We ran vdW-DF-cx on a neutral Sn vacancy in rhombohedral Mg2SnGeO6 (No. 146) (supercell of 40 atoms) and found that its net spin moment of the cell is 4 μB and its largest spin moment on one atom is 0.574 μB.
We ran SevenNet-0 (machine-learned potential) on monoclinic NiAl intermetallic (No. 12) and found that its volume is 12.5 Å³ per atom. In the lab, NiAl (Pm-3m) shows a volume of 11.96 Å³/atom (diffraction).
When a neutral Au vacancy in half-Heusler YAuSn (No. 216) (supercell of 24 atoms) is calculated with DFT (PBEsol), the calculated gap between filled and empty levels is 0.000 eV.
We ran PET-OMat-S (machine-learned potential) on a Se-for-S substitution in orthorhombic IrSbS (No. 31) (1 out of 8) and found that its substitution energy is 0.13 eV.
When the (110) surface of tetragonal RuCoSi2 (ruthenium cobalt silicide) (No. 123) (slab thickness = 6.1 Å) is calculated with DFT (PBEsol), the surface energy is 1.43 J/m².
We ran HSE06@PBE on the (0001) surface of hexagonal Ga2Se3 (gallium selenide) (No. 178) (slab thickness = 12.8 Å) and found that its calculated smallest direct gap is 1.967 eV. Measurements on bulk Ga2Se3 (α, sphalerite, F-43m) find a smallest direct gap of 2.1 eV.
We ran DFT (PBEsol) on the (10-10) surface of NiAs-type TiS (slab thickness = 11.1 Å) and found that its density of states within about 0.2 eV of the Fermi level is 0.814 states/eV per atom.
When the (100) surface of alpha-WP2 (slab thickness = 11.1 Å) is calculated with DFT (PBEsol), the density of states within about 0.2 eV of the Fermi level is 0.436 states/eV per atom.
When a neutral Ga vacancy in rhombohedral Sc2InGaO6 (scandium indium gallium oxide) (No. 146) (supercell of 40 atoms) is calculated with DFT (PBEsol), the net spin moment of the cell is 2.999 μB and the largest spin moment on one atom is 0.377 μB.
We ran r2SCAN meta-GGA on the (110) surface of zinc-blende ScN (slab thickness = 6.8 Å) and found that its surface energy is 1.72 J/m².
We ran DFT (PBEsol) on the (11-20) surface of rhombohedral ZnGeAs2 (No. 160) (slab thickness = 6.0 Å) and found that its density of states within about 0.2 eV of the Fermi level is 0.396 states/eV per atom.
We ran r2SCAN meta-GGA on the (001) surface of rock-salt HfN (No. 225) (slab thickness = 4.5 Å) and found that its surface energy is 1.68 J/m².